{"formula": "W3MoS5Se3", "sg": "P3m1", "xc": "rev-vdW-DF2", "density [g/cm³]": 7.647, "mean distance to the nearest neighbour [Å]": 2.459, "lattice constant a [Å]": 3.217, "lattice constant c [Å]": 25.31, "mean distance from the Mo site to its 6 nearest neighbours [Å]": 2.472}
{"formula": "A15 GeTa₃", "xc": "GGA-PBEsol", "density of states within about 0.2 eV of the Fermi level [states/eV per atom]": 1.090}
{"formula": "BiSn", "sg": "Cmce", "xc": "GGA-PBE", "density of states within about 0.2 eV of the Fermi level [states/eV per atom]": 0.556}
{"formula": "CrMoC2", "sg": "P4/mmm", "xc": "GGA-PBE", "net magnetic moment [μB/atom]": 0.48}
{"formula": "Tl2TeO3", "sg": "C2/m", "xc": "GGA-PBEsol", "hole mass (harmonic mean over directions) [m_e]": 0.993}
{"formula": "C₆HfNb₃Ta₂", "sg": "Cm", "case": "-3% (100) biaxial strain", "xc": "GGA-PBEsol", "lattice constant a [Å]": 16.68, "lattice constant b [Å]": 3.065, "lattice constant c [Å]": 5.311, "density [g/cm³]": 11.49, "mean distance to the nearest neighbour [Å]": 2.195, "shortest distance from Ta to its first shell of neighbours [Å]": 2.185}
{"formula": "α′-Ag₃In", "sg": "Pm3̄m", "xc": "optB88-vdW", "volume [Å³/atom]": 19.0, "measured": "volume 17.79 Å³/atom (diffraction)"}
{"formula": "S₃Se₅W₄", "sg": "P3m1", "xc": "rev-vdW-DF2", "hole mass (harmonic mean over directions) [m_e]": 0.862}